At the PET-OMat-S (machine-learned potential) level, Ta₃Ni₄ (space group I4/mmm) (remark: without LO-TO splitting) shows a highest phonon wavenumber at q = 0 (without LO–TO splitting) of 240 cm^-1.

At the r²SCAN level, Fe₉Co₂Pd (space group P4/mmm) shows a DOS within ~0.4 eV of E_F of 0.499 states/eV per atom, a spin polarization around the Fermi energy of -48.73 %, a Hill-averaged shear modulus G_H of 91.54 GPa, a polycrystalline Young's modulus (Hill) of 235.8 GPa, a second-order elastic constant C11 of 311.2 GPa and a second-order elastic constant C12 of 97.60 GPa.

At the vdW-DF-cx level, YB₆ (space group Pm3̄m) ((110) biaxial strain, ε = -1%) shows a calculated VBM–CBM gap of 0.00 eV.

According to GGA-PBEsol, CoRu₅Sn₆ (space group C2/m) ((001) biaxial strain, ε = +2.4%) has a lattice constant a of 11.13 Å, a b of 8.838 Å, a cell length c of 5.316 Å, a D_calc of 9.167 g/cm3, an average nearest-neighbor distance ⟨d_NN⟩ of 2.659 Å and a minimum first-shell distance around Ru of 2.622 Å.

At the MACE-MPA-0 (machine-learned potential) level, In4STe5 (space group C2/m) shows a compression modulus of 17 GPa.

Measurements on unstrained Ag2PdO2 (Immm) find a volume of 13.56 Å³/atom (diffraction). According to PET-MAD-S 1.6 (machine-learned potential), Ag₂PdO₂ (space group Immm) ((010) biaxial strain, ε = -2%) has an atomic volume of 13.3 Å³/atom.

At the SevenNet-0 (machine-learned potential) level, MnFe5Pt6 (space group Cmmm) (remark: not the ground state; without LO-TO splitting) shows a highest phonon wavenumber at q = 0 (without LO–TO splitting) of 185 cm^-1.

At the HSE level, TiAuAg (space group I4mm) (on the lattice of ScAuAg) shows a calculated VBM–CBM gap of 0.00 eV.

At the OFR2 level, W₂Ti₂S₃Te₅ (space group P3m1) shows a DOS within ~0.4 eV of E_F of 0.403 states/eV per atom.

According to HSE, AcCuF6 (space group R-3m) (remark: not the ground state) has a lattice constant a of 7.161 Å, a cell length c of 6.885 Å, a D_calc of 6.591 g/cm3 and an average nearest-neighbor distance ⟨d_NN⟩ of 1.978 Å.

According to GGA-PBEsol, Zr₆PdBi₂ (space group P6̄2m) has an atomic volume of 22.1 Å³/atom.

At the rev-vdW-DF2 level, Pt₅Cu (space group P6̄2m) (remark: doubtful: it includes the strain energy of another functional's geometry) shows a formation energy from the elements of 0.02 eV atom⁻¹.

At the GGA-PBEsol level, Cu₂SiSe₃ (space group Cc) shows a hole eff. mass (directional harmonic avg.) of 0.160 mₑ, a Hill-averaged shear modulus G_H of 30.47 GPa, a polycrystalline Young's modulus (Hill) of 80.47 GPa, a ν (Hill average) of 0.320 and an aggregate compressional wave velocity V_P of 4.648 km/s.

At the r2SCAN+D3(BJ) level, ZrNb₂MoS₈ (space group Imm2) shows a DOS within ~0.4 eV of E_F of 0.612 states/eV per atom.

According to r²SCAN, AuAgSn₄ (space group R3̄m) (remark: doubtful: the cells may differ in a second way, such as a distortion that only some of them made, so their differences needn't come from the stated change) has a ΔE relative to the P4/mmm configuration of -4.242 meV atom⁻¹.

At the HSE level, Ag2GeTe3 (space group Cmc21) shows a calculated smallest direct gap of 0.660 eV.

At the HSE level, Al6N3P2As (space group Pmm2) (at 4 GPa) shows a calculated VBM–CBM gap of 0.00 eV.

According to PBE0, MgAlInSiO6 (space group R3) has a calculated VBM–CBM gap of 6.17 eV.

At the HSE03 level, Mo₂Co₅Ir (space group Amm2) shows a calculated VBM–CBM gap of 0.00 eV.

At the SevenNet-l3i5 (machine-learned potential) level, Ag₆Si (space group R3̄m) shows a minimum optical phonon frequency ω_min at the Γ point (imaginary modes negative) of 29.49 cm^-1.

According to r²SCAN, Nb4VB6 (space group Cmmm) has a D_calc of 7.039 g/cm3, an average nearest-neighbor distance ⟨d_NN⟩ of 2.057 Å, a lattice constant a of 3.121 Å, a b of 22.59 Å, a cell length c of 3.261 Å and an average nearest-neighbor distance at the 7-coordinate Nb site of 2.414 Å.

According to GGA-PBEsol, ScFe₂Ga₄ (space group I4/mmm) has a DOS within ~0.2 eV of E_F of 0.611 states/eV per atom, a spin polarization around the Fermi energy of -10.17 %, a Hill-averaged shear modulus G_H of 65.18 GPa, a polycrystalline Young's modulus (Hill) of 166.9 GPa, a second-order elastic constant C11 of 218.2 GPa and a second-order elastic constant C12 of 103.2 GPa.

At the rVV10 level, C₂HI₅ (space group Pnma) (pressurized to 1.5 GPa) shows a m_e* of 0.53 mₑ.

At the LAK level, Sr₃MgFe₂O₉ (space group P3̄m1) shows a hole eff. mass (directional harmonic avg.) of 1.249 mₑ and a maximum site-projected spin moment of 2.611 Bohr magnetons.